Cs2SnBr4I2 (I4/mmm), (100) surface, 7.9 Å film
functional: GAM
computed energy band gap: 1.4 eV
experiment: Cs2SnBr4I2 (alloy, Fm-3m): band gap 1.63 eV (film, from diffuse reflectance spectra)

theta-CuGa$_{2}$
functional: LDA
computed energy band gap: 0.0 eV

LaRhPdP$_{2}$ (#129), (100) surface plane, 8.4 Å film
functional: HSE06
computed energy band gap: 0.0 eV

RbNdS2 (R-3m)
functional: EV93
computed energy band gap: 0.0 eV

CaF$_{2}$ (#225), (311) surface plane, 16.3 Å film
functional: r2SCAN+D4
computed energy band gap: 6.6 eV
experiment: bulk CaF2 (Fm-3m): optical gap 11.11 eV (single crystal, synchrotron normal-incidence reflectance)

Rb$_{2}$TiF$_{5}$ (#71)
functional: SCAN+rVV10
remark: doubtful: the run may have ended in a false, metastable or unconverged electronic or spin state
computed energy band gap: 0.0 eV

Cd4HgSe5 (I-4m2), (100) surface, 4.3 Å film
functional: HSEsol
computed energy band gap: 2.5 eV

LaNiCu$_{2}$ (#160), (11$\bar{2}$0) surface plane, 8.2 Å film
functional: PBEsol
computed energy band gap: 0.0 eV